{"compound": "AgCd", "space_group": "Pm-3m", "system": "(110) surface, 11.7 Å film", "method": "GGA-PBEsol", "surface formation energy [J m-2]": 0.9}
{"compound": "LiBiO3", "space_group": "R-3", "system": "neutral Va_Bi, 40-atom supercell", "method": "r2SCAN meta-GGA", "theoretical largest gap near E_F [eV]": 0.582, "theoretical occupied-unoccupied gap [eV]": 0.557, "measured": "undoped LiBiO3 (Pccn): optical gap 1.8 eV (diffuse reflectance)"}
{"compound": "coesite (SiO2)", "space_group": "C2/c", "system": "P substituting for O (site 3 of 5), 1 in 16", "method": "r2SCAN meta-GGA", "lattice constant a [angstrom]": 7.496, "b-axis length [angstrom]": 12.99, "unit-cell parameter c [angstrom]": 7.581, "doped-site bond distance d_avg, averaged over the 2 nearest neighbours [angstrom]": 2.167, "relative change in mean atomic volume [%]": 11.06}
{"compound": "MgV2O6", "space_group": "C2/m", "system": "(010) surface, 5.2-Å-thick slab", "method": "GGA-PBE", "CBM depth below vacuum [eV]": 5.1}
{"compound": "HfSnO4", "space_group": "Cmmm", "system": "(100) surface, 10.3-Å-thick slab", "method": "GGA-PBE", "surface formation energy [J m-2]": 1.0}
{"compound": "ZrO2", "space_group": "P42/nmc", "system": "(100) surface, 5.4 Å film", "method": "vdW-DF-cx", "CBM depth below vacuum [eV]": 2.3, "measured": "ZrO2 (phase not stated): electron affinity 2.5 eV"}
{"compound": "BiTeCl", "space_group": "P63mc", "system": "neutral Va_Cl, (0001) biaxial strain ε = +1.6% (indexed on the ordered crystal's axes), 24 atoms per cell", "method": "HSE06 hybrid DFT", "remark": "doubtful", "theoretical largest gap near E_F [eV]": 0.985, "total spin moment per cell [μ_B]": 0.500, "largest atomic spin magnetic moment [μ_B]": 0.099, "measured": "undoped BiTeCl (polar hexagonal layered, P63mc): band gap 0.7 eV (optical spectroscopy)"}
{"compound": "Ruddlesden-Popper Ba2PbO4", "space_group": "I4/mmm", "system": "(001) surface, 13.4 Å film", "method": "HSE06@PBE", "ionization energy [eV]": 4.9}